compound  symmetry  case  method  computed minimum direct band gap [eV]  experimental value
CsCaBr2I  Pmma  -  HSE06@PBE  4.736  -
ordered GaTe0.75Se0.25  P3m1  -  PBE+D3(BJ)  0.294  -
MgZnPI  P3m1  +1.6% equibiaxial strain in (0001), other strain components zero  HSE06  1.667  -
ordered Hg0.25Zn0.75S0.5Se0.5  Cm  uniaxially strained by -1.5% along [100]  HSE06@PBE  1.455  -
rhombohedral BaTiO3  R3m  at 12 GPa  GW (G0W0 from LDA)  3.680  BaTiO3 (tetragonal, P4mm) at ambient pressure: smallest direct gap 3.05 eV (single crystal, 298 K, from k^2 extrapolation, optical absorption edge)
α-GaPO4  P3121  +3.6% biaxial strain in the (0001) plane  PBE+D3  4.900  unstrained GaPO4 (P3121): band gap 7.1 eV
AsAlO3  R3m  at 1.5 GPa  HSE06@PBE  5.739  -
AlB7N8  P-6m2  -  r²SCAN+D3(BJ)  3.319  -
ordered CsCuBr2.5I0.5  Fmm2  fixed Cs2Au2Br5I cell  PBE0  1.698  -
K2Sn2Si2O7  P-3m1  -  HSE06@PBE  4.136  -
ScGaO3  R-3  -  HSE06  6.133  -
ordered Cd0.5Hg0.5S0.75Se0.25  P3m1  -  PBE0  1.407  -